{"formula": "ZnSr₂O₂Cl₂", "sg": "I4/mmm", "xc": "SevenNet-l3i5 (machine-learned potential)", "bulk modulus K [GPa]": 54}
{"formula": "FeInBaF₆", "sg": "P3m1", "xc": "GGA-PBEsol", "formation enthalpy [eV per atom]": -2.61}
{"formula": "IrLiS₂", "sg": "R3̄m", "xc": "MACE-MPA-0 (machine-learned potential)", "cell volume per atom [Å³ per atom]": 16.5}
{"formula": "ordered Sn₀.₅Ge₂.₅Pb", "sg": "Cmm2", "xc": "GGA-PBEsol", "electronic DOS in a window of about ±0.2 eV centered on the Fermi energy [states/eV per atom]": 0.148, "arithmetic mean of the Voigt and Reuss shear moduli [GPa]": 23.19, "Young's modulus E in the Hill approximation [GPa]": 59.96, "ν_VRH": 0.293, "isotropic aggregate V_P [km/s]": 3.484, "v_t (polycrystal) [km/s]": 1.886}
{"formula": "β-SiC", "xc": "SCAN+rVV10", "cell volume per atom [Å³ per atom]": 10.3, "experiment": "volume = 10.35 Å³/atom (diffraction)"}
{"formula": "AgCu₃Ge₂Se₂Te₄", "sg": "P1", "xc": "r²SCAN", "cell volume per atom [Å³ per atom]": 26.1}
{"formula": "ordered Sn₀.₂₅Si₀.₇₅", "sg": "Pmmn", "case": "-1.5% biaxial strain in the (010) plane", "xc": "HSE", "lowest zone-center optical phonon frequency (negative if imaginary) [cm⁻¹]": 75.35}
{"formula": "ordered Mg₀.₅Cd₀.₂₅Zn₀.₂₅S", "sg": "P3m1", "xc": "PET-OMat-S (machine-learned potential)", "remark": "without LO-TO splitting", "highest optical phonon frequency at Γ [cm⁻¹]": 383}
{"formula": "ordered BaSrZn₀.₅Cd₀.₅", "sg": "Amm2", "xc": "GGA-PBEsol", "bulk modulus K [GPa]": 18}
{"formula": "B₂AsSb", "sg": "R3m", "case": "-3% uniaxial strain along [1-100]", "xc": "GW (G0W0@HSE06)", "calculated smallest direct gap [eV]": 2.354}
{"formula": "perovskite LuLaO₃", "case": "-1% uniaxial strain along [100]", "xc": "PET-OMat-S (machine-learned potential)", "strain energy per atom [meV atom⁻¹]": 0.877, "uniaxial stress (tension positive) [GPa]": -1.904}
{"formula": "In₂V₄CO", "sg": "P3̄m1", "xc": "HSE", "formation enthalpy [eV per atom]": -0.64}
{"formula": "δ′-NbN", "sg": "P63/mmc", "case": "+1.6% uniaxial strain along [0001]", "xc": "r²SCAN", "electrical resistivity at 300 K [micro-ohm cm]": 20.6, "experiment": "unstrained NbN (δ, cubic, B1 (rock-salt), Fm-3m): resistivity = 60 μΩ cm"}
{"formula": "Ga₂InP₂Sb", "sg": "Cm", "xc": "HISS", "calculated bandgap energy [eV]": 1.52}
{"formula": "ordered AlSb₀.₂₅P₀.₇₅", "sg": "P2₁", "xc": "HSE", "calculated bandgap energy [eV]": 1.14}
{"formula": "Zr2NiGe", "sg": "P21/m", "xc": "HSE", "electronic DOS in a window of about ±0.2 eV centered on the Fermi energy [states/eV per atom]": 0.640}
{"formula": "Ge₁₃C", "sg": "I4̄m2", "case": "-2% biaxial strain in the (001) plane", "xc": "r²SCAN", "remark": "without LO-TO splitting", "highest optical phonon frequency at Γ [cm⁻¹]": 498}
{"formula": "Ag₂SrP₂", "sg": "I4/mmm", "case": "on the lattice of SrPd2P2", "xc": "r²SCAN", "nearest-neighbor distance averaged over all atoms [angstrom]": 2.509, "avg. NN distance at the Ag site (4 neighbors) [angstrom]": 2.526}
{"formula": "In₂AuTi", "sg": "P4/mmm", "xc": "HSE", "θ_D^el [K]": 254.4}
{"formula": "Ge₃C", "sg": "R3m", "case": "-1.5% uniaxial strain along [11-20]", "xc": "r²SCAN", "cell volume per atom [Å³ per atom]": 17.1}
{"formula": "ordered ZrPtSn₀.₅Si₀.₅", "sg": "R3m", "case": "on the lattice of Zr2Pt2GeSi", "xc": "r²SCAN", "nearest-neighbor distance averaged over all atoms [angstrom]": 2.597, "avg. NN distance at the Sn site (4 neighbors) [angstrom]": 2.697}
{"formula": "ZnMg₂O₃", "sg": "I4/mmm", "case": "+2.4% uniaxial strain along [110]", "xc": "HSE", "calculated bandgap energy [eV]": 4.26}
{"formula": "GaInTe₃", "sg": "Cmc2₁", "case": "+3% uniaxial strain along [100]", "xc": "HSE06+D3(BJ)", "remark": "without LO-TO splitting", "highest optical phonon frequency at Γ [cm⁻¹]": 243}
{"formula": "ordered NdP₀.₅Sb₀.₅", "sg": "P4/mmm", "case": "on the lattice of La2PSb", "xc": "GGA-PBEsol", "nearest-neighbor distance averaged over all atoms [angstrom]": 3.115, "avg. NN distance at the Nd site (6 neighbors) [angstrom]": 3.117}